Simulation summary

Q: What does SevenNet-0 (machine-learned potential) give for IrCuAl [P3m1]?
A: The elastic constant C44 is 39.03 GPa, the Poisson's ratio (Voigt–Reuss–Hill average) is 0.388, the speed of sound (longitudinal, polycrystalline) is 4.733 km s⁻¹, the transverse acoustic velocity vT in polycrystalline form is 2.025 km s⁻¹ and the Debye temperature from elastic constants is 286.3 K.

As measured, unstrained Pt3In (Cu3Au type, Pm-3m) has a Debye temperature of 272 K (calorimetric, extrapolated to 0 K).
Task: estimate the DFT-PBE result for Pt3In [Pm-3m] (on the lattice of Ag3In).
Answer: elastic constant C44 32.52 GPa, Poisson's ratio (Voigt–Reuss–Hill average) 0.345, speed of sound (longitudinal, polycrystalline) 2.837 km s⁻¹, transverse acoustic velocity vT in polycrystalline form 1.379 km s⁻¹ and Debye temperature from elastic constants 173.0 K

Task: estimate the DFT-PBEsol result for delafossite CuAlO2 [R-3m].
Answer: elastic constant C44 38.43 GPa, Poisson's ratio (Voigt–Reuss–Hill average) 0.303, speed of sound (longitudinal, polycrystalline) 7.555 km s⁻¹, transverse acoustic velocity vT in polycrystalline form 4.014 km s⁻¹ and Debye temperature from elastic constants 621.4 K

Q: What does PET-OMAD-S (machine-learned potential) give for ordered Hf₀.₅Ti₀.₅C [I4₁/amd]?
A: The elastic constant C44 is 130.9 GPa, the Poisson's ratio (Voigt–Reuss–Hill average) is 0.242, the speed of sound (longitudinal, polycrystalline) is 7.052 km s⁻¹, the transverse acoustic velocity vT in polycrystalline form is 4.115 km s⁻¹ and the Debye temperature from elastic constants is 608.3 K.

Experiment gives LuO4P (I41/amd) at ambient pressure a C44 of 84.6 GPa (Brillouin scattering), a Poisson's ratio of 0.31 (Hill average of elastic constants measured by Brillouin scattering), a longitudinal speed of sound of 6.396 km/s (single crystal, Hill average of earlier measured single-crystal elastic constants), a transverse speed of sound of 3.35 km/s (as a Hill average, from the elastic constants) and a Debye temperature of 495.1 K (single crystal, from elastic constants).
Task: estimate the PET-OMAD-S (machine-learned potential) result for zircon-type LuO₄P [I4₁/amd] (at a pressure of 6 GPa).
Answer: elastic constant C44 64.71 GPa, Poisson's ratio (Voigt–Reuss–Hill average) 0.319, speed of sound (longitudinal, polycrystalline) 6.655 km s⁻¹, transverse acoustic velocity vT in polycrystalline form 3.433 km s⁻¹ and Debye temperature from elastic constants 513.4 K

Task: estimate the PET-OMat-S (machine-learned potential) result for ScInN2 [P-4m2].
Answer: elastic constant C44 57.18 GPa, Poisson's ratio (Voigt–Reuss–Hill average) 0.338, speed of sound (longitudinal, polycrystalline) 6.062 km s⁻¹, transverse acoustic velocity vT in polycrystalline form 3.000 km s⁻¹ and Debye temperature from elastic constants 403.1 K

Task: estimate the PET-OMAD-S (machine-learned potential) result for CaTa2O6 [P-31m].
Answer: elastic constant C44 43.48 GPa, Poisson's ratio (Voigt–Reuss–Hill average) 0.295, speed of sound (longitudinal, polycrystalline) 5.051 km s⁻¹, transverse acoustic velocity vT in polycrystalline form 2.725 km s⁻¹ and Debye temperature from elastic constants 383.5 K

Q: What does DFT-PBEsol give for B2 GaRu [Pm-3m]?
A: The elastic constant C44 is 125.2 GPa, the Poisson's ratio (Voigt–Reuss–Hill average) is 0.304, the speed of sound (longitudinal, polycrystalline) is 5.871 km s⁻¹, the transverse acoustic velocity vT in polycrystalline form is 3.117 km s⁻¹ and the Debye temperature from elastic constants is 436.9 K.

Task: estimate the PET-MAD-S 1.6+D3(BJ) (machine-learned potential) result for AsH₆Li [R-3].
Answer: elastic constant C44 16.37 GPa, Poisson's ratio (Voigt–Reuss–Hill average) 0.162, speed of sound (longitudinal, polycrystalline) 3.788 km s⁻¹, transverse acoustic velocity vT in polycrystalline form 2.406 km s⁻¹ and Debye temperature from elastic constants 381.7 K

Task: estimate the DFT-PBEsol result for B2 CaTl.
Answer: elastic constant C44 32.67 GPa, Poisson's ratio (Voigt–Reuss–Hill average) 0.256, speed of sound (longitudinal, polycrystalline) 3.017 km s⁻¹, transverse acoustic velocity vT in polycrystalline form 1.728 km s⁻¹ and Debye temperature from elastic constants 188.8 K

Q: What does DFT-PBEsol give for zircon-type AsO₄Y?
A: The elastic constant C44 is 62.07 GPa, the highest Γ-point phonon frequency of the simulation cell is 863.0 1/cm, the Poisson's ratio (Voigt–Reuss–Hill average) is 0.318, the speed of sound (longitudinal, polycrystalline) is 6.636 km s⁻¹, the transverse acoustic velocity vT in polycrystalline form is 3.429 km s⁻¹ and the Debye temperature from elastic constants is 484.9 K.

Q: What does PET-OMAD-S (machine-learned potential) give for In2ScN3 [P-3m1]?
A: The elastic constant C44 is 86.89 GPa, the Poisson's ratio (Voigt–Reuss–Hill average) is 0.262, the speed of sound (longitudinal, polycrystalline) is 6.552 km s⁻¹, the transverse acoustic velocity vT in polycrystalline form is 3.723 km s⁻¹ and the Debye temperature from elastic constants is 537.0 K.

Measurements on Pb (Fm-3m) find a C44 of 14.9 GPa (single crystal, 300 K), a Poisson's ratio of 0.45 (298 K), a longitudinal speed of sound of 2.22 km/s, a transverse speed of sound of 710 m/s (fcc, 293 K) and a Debye temperature of 88 K (fcc, 298 K).
Q: What does DFT-PBEsol give for face-centered cubic Pb?
A: The elastic constant C44 is 19.74 GPa, the Poisson's ratio (Voigt–Reuss–Hill average) is 0.381, the speed of sound (longitudinal, polycrystalline) is 2.366 km s⁻¹, the transverse acoustic velocity vT in polycrystalline form is 1.039 km s⁻¹ and the Debye temperature from elastic constants is 112.4 K.

As measured, V (A2, Im-3m) at ambient pressure has a Debye temperature of 383 K. As measured, V (Im-3m) at ambient pressure has a C44 of 42.6 GPa (single crystal, 300 K), a longitudinal speed of sound of 6023 m/s (293 K) and a transverse speed of sound of 2.76 km/s (293 K). As measured, V (bcc, Im-3m) at ambient pressure has a Poisson's ratio of 0.363.
Task: estimate the DFT-PBEsol result for body-centered cubic V (at a pressure of 6 GPa).
Answer: elastic constant C44 22.12 GPa, Poisson's ratio (Voigt–Reuss–Hill average) 0.419, speed of sound (longitudinal, polycrystalline) 6.344 km s⁻¹, transverse acoustic velocity vT in polycrystalline form 2.368 km s⁻¹ and Debye temperature from elastic constants 343.8 K

Q: What does PET-MAD-S 1.6 (machine-learned potential) give for AgAl₂Ti [P-6m2]?
A: The elastic constant C44 is 59.18 GPa, the Poisson's ratio (Voigt–Reuss–Hill average) is 0.272, the speed of sound (longitudinal, polycrystalline) is 5.501 km s⁻¹, the transverse acoustic velocity vT in polycrystalline form is 3.079 km s⁻¹ and the Debye temperature from elastic constants is 402.3 K.

Task: estimate the DFT-PBEsol result for AlCaHSi [P3m1].
Answer: elastic constant C44 41.62 GPa, Poisson's ratio (Voigt–Reuss–Hill average) 0.207, speed of sound (longitudinal, polycrystalline) 6.832 km s⁻¹, transverse acoustic velocity vT in polycrystalline form 4.154 km s⁻¹ and Debye temperature from elastic constants 534.3 K

Experimentally, AgGaTe2 (I-42d) has a longitudinal speed of sound of 2.99 km/s and a Debye temperature of 182 K (calorimetric, low-temperature heat capacity).
Q: What does PET-OMAD-S (machine-learned potential) give for chalcopyrite AgGaTe₂?
A: The elastic constant C44 is 23.29 GPa, the Poisson's ratio (Voigt–Reuss–Hill average) is 0.333, the speed of sound (longitudinal, polycrystalline) is 3.398 km s⁻¹, the transverse acoustic velocity vT in polycrystalline form is 1.701 km s⁻¹ and the Debye temperature from elastic constants is 182.8 K.

Q: What does PET-MAD-S 1.6 (machine-learned potential) give for GaScN2 [R-3m]?
A: The elastic constant C44 is 114.7 GPa, the Poisson's ratio (Voigt–Reuss–Hill average) is 0.258, the speed of sound (longitudinal, polycrystalline) is 8.393 km s⁻¹, the transverse acoustic velocity vT in polycrystalline form is 4.791 km s⁻¹ and the Debye temperature from elastic constants is 728.5 K.

Task: estimate the SevenNet-l3i5 (machine-learned potential) result for AlCNbW [P-6m2].
Answer: elastic constant C44 71.21 GPa, Poisson's ratio (Voigt–Reuss–Hill average) 0.326, speed of sound (longitudinal, polycrystalline) 5.316 km s⁻¹, transverse acoustic velocity vT in polycrystalline form 2.700 km s⁻¹ and Debye temperature from elastic constants 372.0 K

In experiments on Bi2Mg3 (P-3m1), the longitudinal speed of sound is 3.12 km/s (polycrystal, resonant ultrasound spectroscopy), the transverse speed of sound is 1.52 km/s and the Debye temperature is 175 K (single crystal, calorimetric, T^3 term of low-temperature heat capacity).
Q: What does DFT-PBE give for alpha-Bi₂Mg₃?
A: The elastic constant C44 is 11.17 GPa, the Poisson's ratio (Voigt–Reuss–Hill average) is 0.335, the speed of sound (longitudinal, polycrystalline) is 3.107 km s⁻¹, the transverse acoustic velocity vT in polycrystalline form is 1.547 km s⁻¹ and the Debye temperature from elastic constants is 169.1 K.

Experiment gives B2Ta (P6/mmm) a Debye temperature of 452 K (calorimetric, low temperature, acoustic modes only convention, low-temperature heat capacity).
Q: What does PET-OMAD-S (machine-learned potential) give for AlB2-type B₂Ta?
A: The elastic constant C44 is 222.2 GPa, the Poisson's ratio (Voigt–Reuss–Hill average) is 0.223, the speed of sound (longitudinal, polycrystalline) is 6.414 km s⁻¹, the transverse acoustic velocity vT in polycrystalline form is 3.829 km s⁻¹ and the Debye temperature from elastic constants is 605.8 K.

Task: estimate the PET-OMat-S (machine-learned potential) result for AuGaO₂ [R-3m].
Answer: elastic constant C44 30.24 GPa, Poisson's ratio (Voigt–Reuss–Hill average) 0.337, speed of sound (longitudinal, polycrystalline) 4.760 km s⁻¹, transverse acoustic velocity vT in polycrystalline form 2.360 km s⁻¹ and Debye temperature from elastic constants 339.5 K

In the lab, AlP (F-43m) shows a microindentation hardness of 5.5 GPa and a Debye temperature of 687 K (300 K).
Q: What does DFT-PBEsol give for zinc-blende AlP [F-43m]?
A: The elastic constant C44 is 59.79 GPa, the Poisson's ratio (Voigt–Reuss–Hill average) is 0.275, the calculated Vickers hardness (empirical relation) is 6.945 GPa, the speed of sound (longitudinal, polycrystalline) is 7.933 km s⁻¹, the transverse acoustic velocity vT in polycrystalline form is 4.419 km s⁻¹ and the Debye temperature from elastic constants is 535.9 K.

Q: What does DFT-PBEsol give for wurtzite Si₀.₅Ge₀.₅ [P6₃mc] (biaxially strained by +2.4% in the (0001) plane)?
A: The elastic constant C44 is 43.52 GPa, the elastic strain energy is 14.34 meV/atom, the mean in-plane stress σ∥ (positive = tensile) is 4.368 GPa, the Poisson's ratio (Voigt–Reuss–Hill average) is 0.189, the speed of sound (longitudinal, polycrystalline) is 6.020 km s⁻¹ and the transverse acoustic velocity vT in polycrystalline form is 3.728 km s⁻¹.

Q: What does PET-OMAD-S (machine-learned potential) give for HfN₄NbZr₂ [P-6m2]?
A: The elastic constant C44 is 132.6 GPa, the Poisson's ratio (Voigt–Reuss–Hill average) is 0.261, the speed of sound (longitudinal, polycrystalline) is 6.835 km s⁻¹, the transverse acoustic velocity vT in polycrystalline form is 3.887 km s⁻¹ and the Debye temperature from elastic constants is 573.6 K.

Task: estimate the PET-OMAD-S (machine-learned potential) result for scheelite-type INaO₄ [I4₁/a].
Answer: elastic constant C44 10.10 GPa, Poisson's ratio (Voigt–Reuss–Hill average) 0.315, speed of sound (longitudinal, polycrystalline) 3.267 km s⁻¹, transverse acoustic velocity vT in polycrystalline form 1.699 km s⁻¹ and Debye temperature from elastic constants 232.5 K

Q: What does DFT-PBEsol give for BrO₃Rb [R3m]?
A: The elastic constant C44 is 14.21 GPa, the Poisson's ratio (Voigt–Reuss–Hill average) is 0.225, the speed of sound (longitudinal, polycrystalline) is 3.058 km s⁻¹, the transverse acoustic velocity vT in polycrystalline form is 1.821 km s⁻¹ and the Debye temperature from elastic constants is 230.6 K.

Task: estimate the SevenNet-0 (machine-learned potential) result for Ag2InGe [P4/mmm].
Answer: elastic constant C44 0.72 GPa, Poisson's ratio (Voigt–Reuss–Hill average) 0.483, speed of sound (longitudinal, polycrystalline) 2.999 km s⁻¹, transverse acoustic velocity vT in polycrystalline form 0.538 km s⁻¹ and Debye temperature from elastic constants 67.65 K

Experiment gives NbC (Fm-3m) a C44 of 150 GPa (rock salt, single crystal), a Poisson's ratio of 0.22 (experiment of Brown et al. 1966) and a Debye temperature of 761 K (calorimetric, per gram-atom of alloy, low-temperature heat capacity).
Q: What does DFT-PBEsol give for rock-salt NbC [Fm-3m]?
A: The elastic constant C44 is 170.8 GPa, the Poisson's ratio (Voigt–Reuss–Hill average) is 0.228, the speed of sound (longitudinal, polycrystalline) is 8.755 km s⁻¹, the transverse acoustic velocity vT in polycrystalline form is 5.195 km s⁻¹ and the Debye temperature from elastic constants is 770.4 K.

Task: estimate the DFT (LDA) result for B2 W₀.₅Mo₀.₅.
Answer: elastic constant C44 131.1 GPa, Poisson's ratio (Voigt–Reuss–Hill average) 0.298, speed of sound (longitudinal, polycrystalline) 5.772 km s⁻¹, transverse acoustic velocity vT in polycrystalline form 3.094 km s⁻¹ and Debye temperature from elastic constants 415.6 K

Q: What does DFT-PBEsol give for L12 AgPt₃?
A: The elastic constant C44 is 98.83 GPa, the Poisson's ratio (Voigt–Reuss–Hill average) is 0.359, the speed of sound (longitudinal, polycrystalline) is 4.254 km s⁻¹, the transverse acoustic velocity vT in polycrystalline form is 1.993 km s⁻¹ and the Debye temperature from elastic constants is 269.3 K.

Task: estimate the MACE-MPA-0 (machine-learned potential) result for GeIrRuV [P4mm].
Answer: elastic constant C44 53.53 GPa, Poisson's ratio (Voigt–Reuss–Hill average) 0.366, speed of sound (longitudinal, polycrystalline) 5.084 km s⁻¹, transverse acoustic velocity vT in polycrystalline form 2.339 km s⁻¹ and Debye temperature from elastic constants 326.7 K